Formula	Space group	Case	expt.	Theory	Remark	Result
TiRhGe	P-62m, hexagonal	-	-	PET-MAD-S 1.6 (machine-learned potential)	-	atomic volume 15.1 A^3/atom
CsRbSe	P4<sub>2</sub>/mmc, tetragonal	-	-	PBEsol	-	atomic volume 45.1 A^3/atom
Y2AuIn	P4/mmm	-	-	BEEF-vdW	doubtful	⟨v<sub>F</sub>⟩ 3.905 10⁵ m/s
tetragonal BaO2	I4/mmm	+1.2% shear strain between [001] and [110]	-	r2SCAN	-	calculated E<sub>g</sub> 2.69 eV
Zr<sub>3</sub>Ti<sub>3</sub>Zn<sub>2</sub>Si	P-62m, hexagonal	-	-	HISS	-	atomic volume 18.1 A^3/atom
CuO	Pnma, orthorhombic	-	CuO (C2/c): volume 10.13 Å³/atom (diffraction)	rVV10	-	atomic volume 10.8 A^3/atom
MoWO<sub>5</sub>	Amm2, orthorhombic	-	-	HISS+SOC	-	calculated E<sub>g</sub> 0.00 eV
Ir2Ni	P-3m1	+2% uniaxial strain along [11-20]	-	HSE06	-	minimum optical phonon frequency ω<sub>min</sub> at the Γ point (imaginary modes negative) 92.20 cm⁻¹